[PBEsol] SnHf2O in Fdd2, pressurized to 2 GPa: density of states within about 0.2 eV of the Fermi level = 0.275 states/eV per atom
[r2SCAN] CuNiSr2As2 in P-6m2: formation energy = -0.91 eV per atom
[r2SCAN] Bi3CoMn in Cmmm, same cell size and shape as MnRhBi3: mean distance to the nearest neighbour = 2.722 Å, mean distance from the Co site to its 9 nearest neighbours = 2.748 Å
[PBEsol] TaRh in P4/mmm: density of states within about 0.2 eV of the Fermi level = 0.726 states/eV per atom, mean Fermi velocity = 6.448 10⁵ m/s, shear modulus (Hill average) = 94.49 GPa, Young's modulus (Hill average) = 253.1 GPa, elastic constant C11 = 426.4 GPa, elastic constant C12 = 155.9 GPa
[r2SCAN] Sn3Ge12Pb in P3m1: formation energy = 0.10 eV per atom
[HSE06] Co4Nb2Si3 in P-3m1 (remark: doubtful: it includes the strain energy of another functional's geometry): formation energy = 0.00 eV per atom
[PBEsol] PtCo5MoTi in Pmm2: bulk modulus = 268 GPa
[r2SCAN] Zn2GeVAs4 in I-42m (remark: not the ground state): formation energy = -0.18 eV per atom
[MACE-MPA-0+D3(BJ) (machine-learned potential)] SnZrLaKO6 in P-421m: volume = 13.7 Å³ per atom
[r2SCAN+rVV10] C26H10F4S4 in P21/c: hole mass (harmonic mean over directions) = 4.797 m_e
[MACE-MPA-0 (machine-learned potential)] YSc4N5 in R-3m: bulk modulus = 181 GPa
[r2SCAN] Ga5Mn2Hf in I4/mmm, magnetic moments reversed on every other (110) plane: density of states within about 0.4 eV of the Fermi level = 0.405 states/eV per atom, largest spin moment on one atom = 3.416 μB, energy relative to the ferromagnetic start = 142.8 meV per Mn atom
[r2SCAN] Mo3HfN4 in C2/m: volume = 10.5 Å³ per atom
[r2SCAN] Ni7Fe6Cr in P4/mmm, pressurized to 1.5 GPa: density of states within about 0.4 eV of the Fermi level = 0.661 states/eV per atom, spin polarisation near the Fermi level = -37.25 %, largest spin moment on one atom = 2.914 μB
[PBEsol] Pb3SnNa4Br12 in I4/m: mean electron effective mass = 0.19 electron masses
[r2SCAN] Ga2STe2 in Imm2, -1.5% biaxial strain parallel to (100): volume = 28.4 Å³ per atom
[LDA] Ba5Bi2OSe in P4/mmm (remark: doubtful: it includes the strain energy of another functional's geometry): formation energy = -1.74 eV per atom
[r2SCAN] Al4FeY2Ge2 in I4/mmm (remark: doubtful: it includes the strain energy of another functional's geometry): formation energy = -0.60 eV per atom
[OFR2] Ni4PtCo3 in P4/mmm: theoretical band gap = 0.00 eV
[PBE0] Al2Te3 in Imm2: theoretical smallest direct gap = 2.470 eV [experiment: Al2Te3 (hexagonal, P63mc): band gap = 2.3 eV]
[WC] TiSn3S7Se in R3m, -1% uniaxial strain along [0001]: theoretical band gap = 0.37 eV
[r2SCAN] CoPt in Pmma, at 20 GPa: net magnetic moment = 1.25 μB per atom [experiment: CoPt (tetragonal, P4/mmm) at ambient pressure: saturation moment per atom = 1.18 μB (low temperature)]
[HSE06] KTaO3 in Pm-3m, +0.5% biaxial strain in the (110) plane: theoretical smallest direct gap = 4.111 eV, energy relative to the unstrained cell = 0.740 meV/atom, mean in-plane stress, positive in tension = 2.119 GPa [experiment: unstrained KTaO3 (Pm-3m): smallest direct gap = 4.15 eV (295 K, spectroscopic ellipsometry)]
[PBEsol] CoNi3 in P63/mmc, -1.2% biaxial strain parallel to (0001): volume = 10.2 Å³ per atom
[LDA] Fe2CdO4 in Imma: net magnetic moment = 0.01 μB per atom
[SevenNet-0 (machine-learned potential)] Sn2GePb in I-42d, under uniaxial strain of +1.5% in the [001] direction: volume = 35.8 Å³ per atom
[LDA] MoWS2Se2 in R3m: theoretical smallest direct gap = 1.418 eV [experiment: MoWS2Se2 (alloy, P63/mmc): optical gap = 1.74 eV (nanostructure, UV-Vis absorbance)]
[r2SCAN0] Ag2LiSbSe4 in I-4: theoretical band gap = 2.20 eV
[HSE06@PBE] NbTaIn2O8 in P2, +2.4% biaxial strain parallel to (010): theoretical smallest direct gap = 5.168 eV
[r2SCAN] HfTiV2N4 in Pmm2, +1.6% uniaxial strain along [001]: density of states within about 0.2 eV of the Fermi level = 0.588 states/eV per atom, energy relative to the unstrained cell = 3.117 meV/atom, uniaxial stress, positive in tension = 6.342 GPa
[LDA] AuMnSc2C in P4/mmm (remark: not the ground state; doubtful): formation energy = -0.58 eV per atom
[r2SCAN] beta-Cu2BaS2, under uniaxial strain of +1.5% in the [110] direction, other dimensions fixed: theoretical band gap = 0.76 eV [experiment: unstrained Cu2BaS2 (phase not stated): band gap = 2.3 eV]